First-principles data

With LDA+SOC, we obtain for RuPrSi (P4/nmm, tetragonal) (cell parameters taken from PrCoSi) (remark: 4f moments left out) a net magnetization of 0.00 μB per atom.
With DFT (PBEsol), we obtain for ordered Ga0.75Al0.25P0.5As0.5 (R3m, rhombohedral) (remark: without LO-TO splitting) a highest optical phonon frequency at Γ of 433 cm^-1.
With BEEF-vdW, we obtain for Y2C electride (R-3m) a calculated band-gap energy of 0.00 eV. Experiment gives it a band gap of 0 eV (metallic, no gap).
With DFT (r2SCAN), we obtain for PdCuO2 (R-3m) a minimum optical phonon frequency ω_min at the Γ point (imaginary modes negative) of 151.8 cm^-1.
Calculations on zincblende magnesium selenide with PBE0 yield a calculated band-gap energy of 4.27 eV. In the lab, it shows a band gap of 4.0 eV (zincblende).
Calculations on Ba2SrP2O6 (C2/m) with DFT (r2SCAN) yield a mean P-site bond distance (CN = 3) of 1.604 Å.
Calculations on Ga2InAg3S6 (C2/m, monoclinic) with rVV10 yield an electron effective mass of 0.16 m_0.
Calculations on Ca4AsSeSCl (I-4m2, tetragonal) (-1% [100] uniaxial strain) with hybrid DFT (HSE06) yield a calculated minimum direct energy gap of 2.248 eV.
Calculations on MgSnZn2Te4 (C2/m) (on the lattice of CdSnZn2Te4) with DFT (r2SCAN) yield a mean NN distance of 2.940 Å and a mean Mg-site bond distance (CN = 6) of 3.012 Å.
With r2SCAN+D3(BJ), we obtain for CdBe5S5Se (P3m1) a calculated band-gap energy of 2.30 eV.
With DFT (PBEsol), we obtain for fergusonite lutetium niobate (C2/c, monoclinic) (+2.4% [100] uniaxial strain) a static dielectric constant κ of 22.3. When unstrained LuNbO4 (C2/c) is measured, the static permittivity is 17.4 (ceramic, microwave frequency (GHz)).
Calculations on Rb2YBiTe4 (P2/m) with v2-sregTM (remark: doubtful) yield an electron effective mass of 0.25 m_0.
With AM05, we obtain for CoAu2CuSn2 (Immm) (+1.5% uniaxial strain along [100]) (remark: not the ground state) a net magnetization of 0.15 μB per atom.
Calculations on AuRb2F (Cmcm, orthorhombic) with CAM-B3LYP yield a calculated band-gap energy of 3.04 eV.
Calculations on TiCo2Si2 (I4/mmm, tetragonal) (cell parameters taken from Co2HfSi2) with DFT (PBEsol) yield a near-Fermi-level density of states (DOS, window half-width ≈ 0.2 eV) of 0.602 states/eV per atom, a directionally averaged bare plasma frequency of 4.104 eV, an ω_p (basal plane) of 3.432 eV, a c-axis unscreened plasma energy of 5.194 eV, a direction-averaged resistivity scaling figure of merit (ρ_0λ) of 11.81 10⁻¹⁶ Ω m² and a basal-plane ρλ of 15.65 10⁻¹⁶ Ω m².
Calculations on MgZn3S2Te2 (C2) with hybrid DFT (HSE06) yield a calculated band-gap energy of 2.61 eV.
With hybrid DFT (HSE06), we obtain for FeCo2Si (Fm-3m, cubic) (under uniaxial strain of -3.6% in the [001] direction, other dimensions fixed) a calculated band-gap energy of 0.00 eV.
With r2SCANh, we obtain for InS (Pnnm) (-3.6% biaxial strain in the (100) plane) (remark: doubtful: the result may owe much to the strain of another method's geometry) a calculated minimum direct energy gap of 2.886 eV. In the lab, unstrained InS (orthorhombic, Pnnm) shows a smallest direct gap of 2.58 eV (single crystal, 10 K, optical absorption).
With PET-OMat-S (machine-learned potential), we obtain for InPt5 (P-62m, hexagonal) ((0001) plane strained biaxially by +1.6%, remaining dimensions unchanged) (remark: without LO-TO splitting) a highest optical phonon frequency at Γ of 164 cm^-1.
With DFT (LDA), we obtain for ZnS (P3m1) (-1.5% biaxial strain in the (10-10) plane, other dimensions held) an elastic strain energy of 5.471 meV atom⁻¹ and an average in-plane normal stress (+ tensile, − compressive) of -3.224 GPa.
With PBEsol+DMFT, we obtain for TaRh (P4/mmm) a max. long-lived d moment (PM state) of 0.026 Bohr magnetons, a maximum short-time (τ = 0) d-shell moment of 1.251 Bohr magnetons and a quasiparticle mass renormalization of 1.034.
With DFT (PBEsol), we obtain for ZrTi2NbGe2 (P4mm) a basal-plane ρλ of 10.77 10⁻¹⁶ Ω m², a ρ_0λ along c of 22.65 10⁻¹⁶ Ω m² and a ν_H of 0.302.
Calculations on RuCaSrH6 (F-43m, cubic) with DFT (PBEsol) (remark: doubtful) yield a hole eff. mass (directional harmonic avg.) of 8.789 m_0.
Calculations on Ga2Au (C2/c, monoclinic) (cell parameters taken from AuSn2) with DFT (PBEsol) yield a calculated band-gap energy of 0.00 eV. When unstrained Ga2Au (CaF2 type, Fm-3m) is measured, the band gap is 0 eV (a metal, no gap).